Sn<sub>3</sub>S<sub>2</sub>Se<sub>4</sub> (Cm), two-dimensional structure, thickness of 2 layers by DFT (PBEsol) (remark: doubtful) → valence band maximum below the vacuum level 5.89 eV
Ga<sub>3</sub>AlAsP<sub>2</sub>Sb (Pmm2) by GFN1-xTB (tight binding) → cell volume per atom 23.7 Å³/atom
MnSbSe<sub>2</sub>I (C2/m) by DFT (PBEsol) → avg. distance from Sb to its 5 NNs 2.858 Å
(0 1 0) Mg<sub>5</sub>ZnO<sub>6</sub> surface (Cmmm), film thickness 12.7 Å by HSE06 hybrid DFT → valence band maximum below the vacuum level 5.47 eV
Sn<sub>2</sub>Ge<sub>3</sub>Si<sub>7</sub> (P3m1), substitutional Sb on the Sn site (SbSn) (next to 4 Si), site fraction 1/6 by vdW-DF2 (remark: doubtful: it includes the strain energy of another functional's geometry) → ΔE<sub>sub</sub> 0.59 eV
InGaSeTe (R3m) by DFT-LDA → computed lowest direct band-gap energy E<sub>dir</sub> 0.199 eV
In4Se3S (Cm), sheet, 1 layer by PBE+D3(BJ) (remark: doubtful) → electron affinity (EA) 4.36 eV
(0 0 1) ordered Hf<sub>0.5</sub>Zr<sub>0.5</sub>O<sub>2</sub> surface (P2<sub>1</sub>/c), film thickness 8.0 Å by DFT (PBE) → electron affinity (EA) 2.95 eV
(1 0 0) GaBi surface (P4/nmm), film thickness 7.0 Å by MS2 → mean density of states in a window of roughly ±0.2 eV centred on E<sub>F</sub> 0.551 states/eV per atom
orthorhombic tridymite (SiO<sub>2</sub>) (C222<sub>1</sub>), (1 1 0) surface, film thickness 4.4 Å by PBEsol+D3 (remark: doubtful: it includes the strain energy of another functional's geometry) → surface energy 0.61 J m⁻² [measured: SiO2 (phase not stated): mean surface energy 0.287 J/m²]
(0 1 0) CoPtGeSi surface (Pmc2<sub>1</sub>), film thickness 12.1 Å by DFT (PBEsol) → mean density of states in a window of roughly ±0.2 eV centred on E<sub>F</sub> 0.353 states/eV per atom
Li<sub>4</sub>Ca<sub>4</sub>SbPAs<sub>2</sub> (Fmm2) by DFT (PBE) (remark: doubtful: the cell and its end members may not have kept one structure) → enthalpy of mixing ΔH<sub>mix</sub> from the Pmm2 end members Li<sub>2</sub>Ca<sub>2</sub>PAs and Li<sub>2</sub>Ca<sub>2</sub>SbAs 9.209 meV/atom
Fe<sub>3</sub>CoNi<sub>4</sub>B<sub>4</sub> (Amm2) by PET-OMat-S (machine-learned potential) → formation energy -0.26 eV atom⁻¹
(1 1 0) AlFe<sub>2</sub>Si surface (Fm-3m), film thickness 7.9 Å by DFT (PBEsol) (remark: doubtful) → mean density of states in a window of roughly ±0.2 eV centred on E<sub>F</sub> 1.242 states/eV per atom
(11-20) ordered WGe<sub>0.5</sub>Si<sub>0.5</sub> surface (P-6m2), film thickness 4.7 Å by r2SCAN meta-GGA (remark: doubtful) → mean density of states in a window of roughly ±0.2 eV centred on E<sub>F</sub> 0.203 states/eV per atom
(11-20) ordered Mg<sub>0.5</sub>Cd<sub>0.5</sub>Te surface (P3m1), film thickness 6.9 Å by DFT (PBEsol) → surface energy 0.31 J m⁻²
ZrTiO4 (I-4m2), Nb substituting for Ti, 1 in 5 by DFT (PBE) → cell length a 3.938 Å, lattice constant c 10.25 Å, ⟨d⟩ from the doped site to its 6 NNs 2.005 Å, change in average atomic volume 1.381 %
Zn<sub>2</sub>NCl (P3m1), neutral Zn monovacancy (VZn) (3-fold site), +2% biaxial epitaxial strain on (0001) (ordered-phase indexing), 36-atom simulation cell, elemental phases as reference by PBE+D3(BJ) → E<sub>form</sub> 3.49 eV
GaAlPAs (Pmm2), neutral As monovacancy (VAs), 32-atom simulation cell by r2SCAN meta-GGA → total spin magnetic moment of the cell 0.988 μ_B, maximum atom-resolved spin moment 0.081 μ_B
RuIr (P4/mmm) by WC (remark: doubtful: it includes the strain energy of another functional's geometry) → alloy formation energy referenced to the Fm-3m phases of iridium and ruthenium -76.68 meV/atom
B2 HfCo (Pm-3m), (110) surface, 4.5 Å film by PET-OMat-S (machine-learned potential) → surface energy 1.51 J m⁻²
ordered GaTe<sub>0.5</sub>Se<sub>0.5</sub> (R3m) by PBE+D3(BJ) → computed lowest direct band-gap energy E<sub>dir</sub> 0.359 eV [measured: GaTe0.5Se0.5 (alloy, monoclinic, C2/m): band gap 1.8 eV (nanostructure, photoluminescence)]
ordered PbS<sub>0.5</sub>Se<sub>0.5</sub> (R-3m) by DFT (PBEsol) → cell length a 4.238 Å, lattice constant c 20.76 Å, ρ 8.105 g/cm³, mean NN distance 2.978 Å, smallest interatomic separation 2.958 Å
NbWMo<sub>2</sub>Se<sub>8</sub> (P-6m2), substitutional As on the Se site (AsSe) (site 4 of 4), site fraction 1/24 by DFT-LDA (remark: doubtful: it includes the strain energy of another functional's geometry) → ΔE<sub>sub</sub> 1.51 eV